Within GGA-PBE, rhombohedral Ga2S3 (digallium trisulfide) (No. 167) ((0001) plane strained biaxially by +2.4%) is found to have a lowest optical phonon frequency at Γ (imaginary shown as negative) of 65.08 cm⁻¹.
tetragonal ordered PbZr0.5Ti0.5O3 (No. 99) was studied in LAK, where its cell volume per atom equals 14.2 A^3/atom.
monoclinic PdPtS2Se2 (No. 14) ((001) biaxial strain, ε_∥ = +1.6%, ε_⊥ = 0) was studied in GGA-PBE (remark: doubtful: it relaxed to a cell whose proportions differ from the given one's by over 8%), where its average electron effective mass equals 1.00 mₑ.
Within GGA-PBEsol, monoclinic ZnP2O6 (zinc metaphosphate) (No. 9) (under uniaxial strain of +1% in the [100] direction) is found to have a longest O–X distance (X = first-shell neighbor) of 1.616 Å and a ⟨ε_⊥⟩ of -0.209 %.
Within rev-vdW-DF2, tetragonal IInPSc (No. 99) is found to have a lattice parameter along the a axis of 3.688 Å, a unit cell dimension c of 8.817 Å, a ρ_calc of 4.399 g/cc, a mean nearest-neighbour distance of 2.854 Å, a shortest center-to-vertex distance in the I coordination polyhedron of 3.203 Å and a longest I–X distance (X = first-shell neighbor) of 3.203 Å.
L12 MnPt3 (No. 221) was studied in PET-OMat-S (machine-learned potential), where its cell volume per atom equals 15.1 A^3/atom. In experiments on it, the volume is 14.80 Å³/atom (diffraction).
Within PBE+U, In2V2O3S3 (C2) (spins ferromagnetic) is found to have a magnetization M of 0.40 μ_B/atom.
trigonal AlBP2 (No. 156) was studied in rev-vdW-DF2, where its calculated band gap equals 0.00 eV.